MoGeSi in I4mm, #107
functional: LDA
remark: doubtful: it includes the strain energy of another functional's geometry
energy of formation: -0.3 eV/atom

CoNiGeSi in P21
functional: PET-OMat-S (machine-learned potential)
energy of formation: -0.3 eV/atom

ZrSnS4 in P2/m, #10, 2D sheet, 1 ML
functional: rev-vdW-DF2
energy of formation: -1.0 eV/atom

HfZrGe2S2 in P4mm, #99
functional: r2SCAN
energy of formation: -1.3 eV/atom

In2GaP3 in P3m1
functional: PBEsol
energy of formation: -0.2 eV/atom

Sr4Li4Al3Sn in P3m1, #156
functional: LAK
remark: doubtful: it includes the strain energy of another functional's geometry
energy of formation: -0.2 eV/atom

ordered Ge0.5Si0.5N in I-42d, #122
functional: r²SCAN+SOC
energy of formation: -0.2 eV/atom

ordered Zr0.5Ti0.5O2 in Pmma, #51
functional: SevenNet-0 (machine-learned potential)
energy of formation: -3.2 eV/atom
measured: ZrTiO4 (alloy, Pbcn): formation enthalpy -2024 kJ/mol (298.15 K, oxide-melt solution calorimetry)

ScTlSe2 in R-3m, #166
functional: PBE
remark: doubtful: it includes the strain energy of another functional's geometry
energy of formation: -1.3 eV/atom

palladium silicide in P-62m, #189
functional: PET-OMat-S (machine-learned potential)
energy of formation: -0.7 eV/atom
measured: formation enthalpy -240.2 kJ/mol

ordered Sn0.5Si0.5O2 in P21/c, #14
functional: PBE
energy of formation: -2.0 eV/atom

ZnHfO3 in C2/m, #12
functional: SevenNet-l3i5+D3(BJ) (machine-learned potential)
energy of formation: -2.7 eV/atom

Rb3AuGe4 in Pmmn, #59
functional: PBEsol
energy of formation: -0.3 eV/atom

Fe2CoPt3Ni2 in Fmm2, #42
functional: PET-OMat-S (machine-learned potential)
energy of formation: -0.1 eV/atom

ordered In0.5Ga0.5N in Cm, #8
functional: PET-MAD-S 1.6 (machine-learned potential)
energy of formation: -0.3 eV/atom

Bi4Sb4Se3S3Te6 in Pm
functional: PET-OMAD-S+D3(BJ) (machine-learned potential)
energy of formation: -0.3 eV/atom

ordered Nb0.8Ta0.2N in Amm2, #38
functional: PET-MAD-S 1.6 (machine-learned potential)
energy of formation: -1.4 eV/atom

HfSnO4 in P21/m, #11
functional: PBE
energy of formation: -2.4 eV/atom

Ge5Si4C3 in Cm, #8
functional: SCAN
remark: doubtful: it includes the strain energy of another functional's geometry
energy of formation: 0.3 eV/atom

In4Te2SeS in Pm, #6, 2D sheet, 1 ML
functional: vdW-DF
remark: doubtful: it includes the strain energy of another functional's geometry
energy of formation: -0.4 eV/atom

Sn2GeSiO8 in Imm2, #44
functional: SevenNet-l3i5 (machine-learned potential)
energy of formation: -1.8 eV/atom

Mg3ZnCd2Te6 in Cm
functional: PBEsol
energy of formation: -0.6 eV/atom

NaLiCoAlO4 in Cm, #8
functional: r2SCAN
remark: doubtful: it includes the strain energy of another functional's geometry
energy of formation: -2.2 eV/atom

Pt4Bi7Sb in R3, #146
functional: PET-OMat-S (machine-learned potential)
energy of formation: -0.2 eV/atom

InGa2Al2As5 in R3m
functional: PBE
remark: doubtful: it includes the strain energy of another functional's geometry
energy of formation: -0.4 eV/atom

epsilon-tantalum mononitride in P-62m, #189
functional: PBE
energy of formation: -1.2 eV/atom
measured: TaN (phase not stated): formation enthalpy -58.2 kcal/mol (298 K)

InAlCTe in R3m
functional: PBEsol
energy of formation: 0.3 eV/atom

Li2SbNbO6 in R-3, #148
functional: PBE
energy of formation: -2.1 eV/atom

ordered MgS0.25Se0.75 in P-6m2, #187
functional: r2SCAN
energy of formation: -1.5 eV/atom

Sc3InO6 in Pc
functional: MACE-MPA-0 (machine-learned potential)
energy of formation: -3.1 eV/atom

Sn2PbGeSe4, 2D sheet
functional: SCAN
remark: doubtful: it includes the strain energy of another functional's geometry
energy of formation: -0.3 eV/atom

vanadium disulfide in R-3m, #166
functional: PET-OMat-S (machine-learned potential)
remark: doubtful: it includes the strain energy of another functional's geometry
energy of formation: -0.8 eV/atom